Crystal  Symmetry  Case  Theory  Remark  Electron affinity [eV]  experiment
Ga₃InSe₄  Cm  freestanding sheet, N = 2 layers  DFT-LDA  doubtful  4.65  -
beta-indium(II) selenide  P6₃/mmc  freestanding sheet, 1L  DFT-LDA  -  4.75  InSe (layered, R3m): electron affinity = 4.45 eV (few layers)
B1 cadmium monoxide(001) slab  -  18.8 Å thick  r2SCAN+rVV10  -  4.81  -
cadmoselite (cadmium(II) selenide)  -  (101̄0) surface plane, 14.9 Å thick  HSE06@PBE  -  4.37  CdSe (P63mc): electron affinity = 4.95 eV (approximate value)